Simulation summary

With r²SCAN, we obtain for orthorhombic Re4CoOs2Ir (space group Amm2, orthorhombic) a volume of 14 Å³ per atom.

With r2SCAN+U+rVV10, we obtain for triclinic MnWBr4 (space group P1, triclinic) a volume of 30 Å³ per atom.

As measured, BaZn2(PO4)2 (P21/c) has a volume of 14.78 Å³/atom (diffraction). Calculations on monoclinic BaZn2(PO4)2 (space group C2, monoclinic) (without spin polarization) with r²SCAN yield a volume of 14 Å³ per atom.

With r2SCAN+rVV10, we obtain for triclinic Hg3Re2O8 (space group P-1, triclinic) a volume of 18 Å³ per atom.

With PBE, we obtain for orthorhombic KInBi2 (space group Imm2, orthorhombic) a volume of 39 Å³ per atom.

With PBE, we obtain for tetragonal Y2MgSi2 (space group P4/mbm, tetragonal) a volume of 22 Å³ per atom.

Experimentally, Cs2HgCl4 (Pnma) has a volume of 35.76 Å³/atom (295 K, diffraction). Calculations on tetragonal Cs2HgCl4 (space group I4/mmm, tetragonal) with HSE06 yield a volume of 36 Å³ per atom.

Calculations on monoclinic Ir3Se5I (space group Cm, monoclinic) with r2SCAN+D4 yield a volume of 21 Å³ per atom.

In the lab, MoO2 (P21/c) shows a volume of 10.96 Å³/atom (diffraction). Calculations on tugarinovite (MoO2) with r²SCAN yield a volume of 11 Å³ per atom.

As measured, CuCr2O4 (I41/amd) has a volume of 10.13 Å³/atom (295 K, diffraction). With r²SCAN, we obtain for tetragonal CuCr2O4 (space group I41md, tetragonal) a volume of 10 Å³ per atom.

Experimentally, LiGe (I41/a) has a volume of 17.23 Å³/atom (293 K, diffraction). With r²SCAN, we obtain for tetragonal LiGe (space group P42/mmc, tetragonal) a volume of 16 Å³ per atom.

With PBE, we obtain for tetragonal Ti2VTe (space group P42/mmc, tetragonal) a volume of 17 Å³ per atom.

With HSE06, we obtain for tetragonal Rb3PdH3 (space group P4/mbm, tetragonal) a volume of 25 Å³ per atom.

Calculations on monoclinic Ba5Ta4S15 (space group C2/c, monoclinic) with r²SCAN yield a volume of 25 Å³ per atom.

With r2SCAN+rVV10, we obtain for monoclinic NaTiF5 (space group P21/m, monoclinic) a volume of 13 Å³ per atom.

Calculations on orthorhombic LaMn2Pt3 (space group Cmmm, orthorhombic) with r²SCAN yield a volume of 19 Å³ per atom.

In the lab, Mn3(BO3)2 (Pnnm) shows a volume of 10.44 Å³/atom (diffraction). With r2SCAN+U, we obtain for monoclinic Mn3(BO3)2 (space group Cc, monoclinic) a volume of 11 Å³ per atom.

With r²SCAN, we obtain for monoclinic LiBe2AlF8 (space group C2/m, monoclinic) a volume of 11 Å³ per atom.

With r2SCAN+U, we obtain for tetragonal LiNiOF (space group P4/nmm, tetragonal) a volume of 9 Å³ per atom.

With r2SCAN+U, we obtain for CsCoO2 (space group C2/c) a volume of 20 Å³ per atom.

With r2SCAN+U, we obtain for Li3FeO4 (space group C2/m) a volume of 8 Å³ per atom.

Calculations on LiH5TeO6 (space group P21) with r2SCAN+rVV10 yield a volume of 8 Å³ per atom.

Calculations on orthorhombic K2Au2Sn (space group Fdd2, orthorhombic) with r²SCAN yield a volume of 31 Å³ per atom.

When NaMnCrF6 (P321) is measured, the volume is 12.98 Å³/atom (diffraction). Calculations on trigonal NaMnCrF6 (space group P321, trigonal) with r2SCAN+U yield a volume of 13 Å³ per atom.